As measured, Zn2SiO4 (R-3) has a volume of 12.46 Å³/atom (diffraction). At the r²SCAN level, zinc orthosilicate (space group No. 14) shows a volume per atom of 10.6 Å3/atom.

At the r2SCAN+rVV10 level, CuTiO₂(SeO₃) (space group No. 2) shows a volume per atom of 12.6 Å3/atom.

In experiments on Te (hexagonal chains, P3121), the density is 6.25 g/cm³ (298 K). According to r2SCAN+D4, tellurium (space group No. 221) has a D_calc of 6.63 g/cm^3, a formation energy ΔEcp relative to the most competing phases of 73 meV per atom and a total DOS at the Fermi energy of 0.54 per eV per atom.

According to HSE, LiSiBO₄ (space group No. 82) has a computed bandgap of 8.59 eV.

At the r2SCAN+rVV10 level, Cr₄Sb₂P₃ (space group No. 6) shows a volume per atom of 17.0 Å3/atom.

At the r²SCAN level, SrMgFe2 (space group Cmmm) shows a D_calc of 3.92 g/cm^3, a formation energy ΔEcp relative to the most competing phases of 138 meV per atom, an E_coh of 3.11 eV per atom and a total DOS at the Fermi energy of 0.75 per eV per atom.

At the r²SCAN level, MnGe2 (space group Pmmm) shows a D_calc of 6.72 g/cm^3, a formation energy ΔEcp relative to the most competing phases of 112 meV per atom, an E_coh of 3.65 eV per atom and a total DOS at the Fermi energy of 0.23 per eV per atom.

According to r²SCAN, Mn₆IrAl (space group No. 38) has a computed bandgap of 0.00 eV.